DFT results

crystal, space group, case, method, result, lab value
LuScInN3, I4mm, -, DFT-PBEsol, C13 116.2 GPa; C33 327.5 GPa; C44 127.8 GPa; Poisson's ratio (Voigt–Reuss–Hill average) 0.227; polycrystalline longitudinal sound velocity 6.497 km/s; vt (polycrystal) 3.862 km/s, -
TiAgAl2, P4/mmm, -, DFT-PBEsol, C13 104.6 GPa; C33 137.0 GPa; C44 78.26 GPa; direction-averaged ωp 4.260 eV; basal-plane Drude plasma energy ħω_p 4.153 eV; intraband plasma energy for polarisation parallel to the c axis 4.467 eV, -
HfRuN, P3m1, -, DFT-r2SCAN, C13 149.5 GPa; C33 377.0 GPa; C44 51.10 GPa; direction-averaged ωp 4.471 eV; basal-plane Drude plasma energy ħω_p 3.819 eV; intraband plasma energy for polarisation parallel to the c axis 5.551 eV, -
hcp Ru, P63/mmc, -, DFT-PBEsol, C13 191.6 GPa; C33 720.1 GPa; C44 209.4 GPa; Poisson's ratio (Voigt–Reuss–Hill average) 0.240; polycrystalline longitudinal sound velocity 7.150 km/s; vt (polycrystal) 4.182 km/s, "C13 168.2 GPa (hcp, single crystal, 298 K), C33 624.2 GPa (hcp, single crystal, 298 K, adiabatic), C44 180.6 GPa (hcp, single crystal, 298 K, adiabatic), Poisson's ratio 0.25 (hcp), longitudinal speed of sound 6530 m/s (hcp, 293 K), transverse speed of sound 3740 m/s, or 3.74 km/s (hcp)"
hcp Mg, -, -, DFT-PBEsol, C13 23.26 GPa; C33 69.74 GPa; C44 19.80 GPa; Poisson's ratio (Voigt–Reuss–Hill average) 0.281; polycrystalline longitudinal sound velocity 5.969 km/s; vt (polycrystal) 3.293 km/s, "C13 21.4 GPa (single crystal), C33 61.7 GPa (hcp, single crystal, 298 K), C44 16.6 GPa (single crystal, 298 K, adiabatic), Poisson's ratio 0.29 (hcp, polycrystal), longitudinal speed of sound 5823 m/s (293 K), transverse speed of sound 3.08 km/s"
TaNbRu2, P4/mmm, -, DFT-PBEsol, C13 198.3 GPa; C33 352.9 GPa; C44 80.24 GPa; direction-averaged ωp 5.765 eV; basal-plane Drude plasma energy ħω_p 5.833 eV; intraband plasma energy for polarisation parallel to the c axis 5.626 eV, -
CuAl3, I4/mmm, -, DFT-PBEsol, C13 57.31 GPa; C33 186.3 GPa; C44 26.75 GPa; Poisson's ratio (Voigt–Reuss–Hill average) 0.337; polycrystalline longitudinal sound velocity 6.071 km/s; vt (polycrystal) 3.011 km/s, -
VB2, P6/mmm, at the lattice parameters of TaB2, DFT-r2SCAN, C13 33.44 GPa; C33 230.8 GPa; C44 108.7 GPa; direction-averaged ωp 5.278 eV; basal-plane Drude plasma energy ħω_p 4.915 eV; intraband plasma energy for polarisation parallel to the c axis 5.938 eV, -
AgPdSn2, P-3m1, -, DFT-r2SCAN, C13 63.01 GPa; C33 137.9 GPa; C44 43.55 GPa; direction-averaged ωp 6.912 eV; basal-plane Drude plasma energy ħω_p 7.438 eV; intraband plasma energy for polarisation parallel to the c axis 5.716 eV, -
Cd2SSe, P-4m2, -1.6% biaxial strain in the (001) plane, DFT-PBEsol, C13 52.83 GPa; C33 76.65 GPa; C44 22.96 GPa; strain energy per atom 2.061 meV per atom; half-trace of the in-plane stress tensor (compression negative) -0.802 GPa; Poisson's ratio (Voigt–Reuss–Hill average) 0.377, -
Hf2CP, P-3m1, -, DFT-PBEsol, C13 121.2 GPa; C33 312.4 GPa; C44 65.51 GPa; direction-averaged ωp 3.670 eV; basal-plane Drude plasma energy ħω_p 3.761 eV; intraband plasma energy for polarisation parallel to the c axis 3.481 eV, -
NbAgCuAl, P4mm, -, DFT-PBEsol, C13 123.2 GPa; C33 186.0 GPa; C44 103.5 GPa; direction-averaged ωp 4.854 eV; basal-plane Drude plasma energy ħω_p 5.268 eV; intraband plasma energy for polarisation parallel to the c axis 3.897 eV, -
InBPSb, R3m, "biaxial ε∥ = +1.5%, (0001) plane", DFT-PBEsol, C13 32.62 GPa; C33 173.9 GPa; C44 37.21 GPa; strain energy per atom 4.601 meV per atom; half-trace of the in-plane stress tensor (compression negative) 2.374 GPa; Poisson's ratio (Voigt–Reuss–Hill average) 0.235, -
Nb2CSi, P-6m2, -, DFT-PBEsol, C13 124.3 GPa; C33 450.6 GPa; C44 135.8 GPa; direction-averaged ωp 3.293 eV; basal-plane Drude plasma energy ħω_p 3.606 eV; intraband plasma energy for polarisation parallel to the c axis 2.557 eV, -
BeHgS2, R3m, [0001] axis strained uniaxially by +1.2%, DFT-PBEsol, C13 49.85 GPa; C33 172.1 GPa; C44 30.16 GPa; strain energy per atom 1.111 meV per atom; uniaxial stress (tension positive) 1.609 GPa; Poisson's ratio (Voigt–Reuss–Hill average) 0.311, -
HfSnS4, I-4, -, DFT-PBEsol, C13 14.10 GPa; C33 29.56 GPa; C44 10.88 GPa; Poisson's ratio (Voigt–Reuss–Hill average) 0.248; polycrystalline longitudinal sound velocity 2.184 km/s; vt (polycrystal) 1.264 km/s, -
SrAlSiH, P3m1, -, DFT-PBEsol, C13 25.25 GPa; C33 59.35 GPa; C44 44.67 GPa; Poisson's ratio (Voigt–Reuss–Hill average) 0.187; polycrystalline longitudinal sound velocity 5.890 km/s; vt (polycrystal) 3.656 km/s, -
TiNbCAs, P4/mmm, -, r²SCAN+D3(BJ), C13 70.59 GPa; C33 421.1 GPa; C44 75.79 GPa; Poisson's ratio (Voigt–Reuss–Hill average) 0.254; polycrystalline longitudinal sound velocity 7.178 km/s; vt (polycrystal) 4.125 km/s, -
TaSiC2, P3m1, -, DFT-PBEsol, C13 118.7 GPa; C33 392.8 GPa; C44 68.57 GPa; Poisson's ratio (Voigt–Reuss–Hill average) 0.293; polycrystalline longitudinal sound velocity 6.560 km/s; vt (polycrystal) 3.552 km/s, -
RuIrAgCu, P3m1, -, DFT-PBEsol, C13 124.1 GPa; C33 333.4 GPa; C44 52.31 GPa; direction-averaged ωp 6.186 eV; basal-plane Drude plasma energy ħω_p 6.707 eV; intraband plasma energy for polarisation parallel to the c axis 4.984 eV, -
W2CSi, P-6m2, -, DFT-PBEsol, C13 206.8 GPa; C33 594.4 GPa; C44 238.6 GPa; direction-averaged ωp 4.215 eV; basal-plane Drude plasma energy ħω_p 3.649 eV; intraband plasma energy for polarisation parallel to the c axis 5.163 eV, -
Ga2InP3, P3m1, -, DFT-PBEsol, "C13 39.86 GPa; C33 158.4 GPa; C44 38.38 GPa; Poisson's ratio (Voigt–Reuss–Hill average) 0.261; theoretical Vickers hardness (Hv, empirical model) 6.586 GPa; polycrystalline longitudinal sound velocity 5.535 km/s", -
RuAgCu2, P3m1, -, DFT-PBEsol, C13 109.2 GPa; C33 284.2 GPa; C44 46.57 GPa; direction-averaged ωp 6.263 eV; basal-plane Drude plasma energy ħω_p 6.773 eV; intraband plasma energy for polarisation parallel to the c axis 5.094 eV, -
GaAlN2, R3m, -, DFT-PBEsol, "C13 85.63 GPa; C33 412.5 GPa; C44 95.02 GPa; Poisson's ratio (Voigt–Reuss–Hill average) 0.261; theoretical Vickers hardness (Hv, empirical model) 16.79 GPa; polycrystalline longitudinal sound velocity 8.523 km/s", -
MoSiC2, R3m, -, DFT-PBEsol, C13 121.2 GPa; C33 434.3 GPa; C44 73.38 GPa; direction-averaged ωp 3.124 eV; basal-plane Drude plasma energy ħω_p 3.442 eV; intraband plasma energy for polarisation parallel to the c axis 2.362 eV, -
RhIrAgCu, P3m1, -, DFT-r2SCAN, C13 120.3 GPa; C33 301.0 GPa; C44 45.74 GPa; direction-averaged ωp 5.859 eV; basal-plane Drude plasma energy ħω_p 6.105 eV; intraband plasma energy for polarisation parallel to the c axis 5.332 eV, -
ScGa2AlN4, P-42m, -, DFT-PBEsol, C13 145.6 GPa; C33 230.1 GPa; C44 105.1 GPa; Poisson's ratio (Voigt–Reuss–Hill average) 0.315; polycrystalline longitudinal sound velocity 7.665 km/s; vt (polycrystal) 3.981 km/s, -
Mg2PI, R-3m, -, DFT-PBEsol, C13 20.97 GPa; C33 79.92 GPa; C44 16.10 GPa; Poisson's ratio (Voigt–Reuss–Hill average) 0.266; polycrystalline longitudinal sound velocity 4.747 km/s; vt (polycrystal) 2.680 km/s, -
ferroelectric LiNbO3, R3c, -, DFT-PBEsol, C13 71.54 GPa; C33 237.2 GPa; C44 61.67 GPa; Poisson's ratio (Voigt–Reuss–Hill average) 0.258; polycrystalline longitudinal sound velocity 6.637 km/s; vt (polycrystal) 3.792 km/s, "C13 75 GPa (single crystal, constant field), C33 245 GPa (trigonal, single crystal, 298 K), C44 60 GPa (single crystal), Poisson's ratio 0.25, longitudinal speed of sound 6.57 km/s (acoustic velocity for backward Brillouin scattering), transverse speed of sound 3.777 km/s (trigonal, single crystal, 293 K, Hill average of single-crystal constants, adiabatic, resonance)"
CaTa2O6, P-31m, -, DFT-PBEsol, C13 59.24 GPa; C33 106.4 GPa; C44 42.87 GPa; Poisson's ratio (Voigt–Reuss–Hill average) 0.296; polycrystalline longitudinal sound velocity 5.117 km/s; vt (polycrystal) 2.753 km/s, -
anatase (TiO2), -, pressurized to 5 GPa, DFT-PBEsol, C13 160.6 GPa; C33 197.7 GPa; C44 42.78 GPa; Poisson's ratio (Voigt–Reuss–Hill average) 0.369; polycrystalline longitudinal sound velocity 8.416 km/s; vt (polycrystal) 3.837 km/s, "TiO2 (P42/mnm) at ambient pressure: transverse speed of sound 5.14 km/s (Voigt-Reuss-Hill average of measured elastic constants); TiO2 (rutile, P42/mnm) at ambient pressure: Poisson's ratio 0.278 (single crystal, 298 K, Hill average from single-crystal constants, ultrasonic pulse), longitudinal speed of sound 9.253 km/s (single crystal, 298 K, Hill average from single-crystal constants, ultrasonic pulse)"
wurtzite CdS, P6_3mc, -, DFT-PBEsol, C13 45.07 GPa; C33 94.35 GPa; C44 14.93 GPa; Poisson's ratio (Voigt–Reuss–Hill average) 0.371; polycrystalline longitudinal sound velocity 4.172 km/s; vt (polycrystal) 1.887 km/s, "C13 47.3 GPa, C33 94.1 GPa (hexagonal, single crystal, 298 K), C44 14.9 GPa (hexagonal, single crystal, 298 K), Poisson's ratio 0.38, longitudinal speed of sound 4.24 km/s (wurtzite), transverse speed of sound 1.84 km/s (wurtzite)"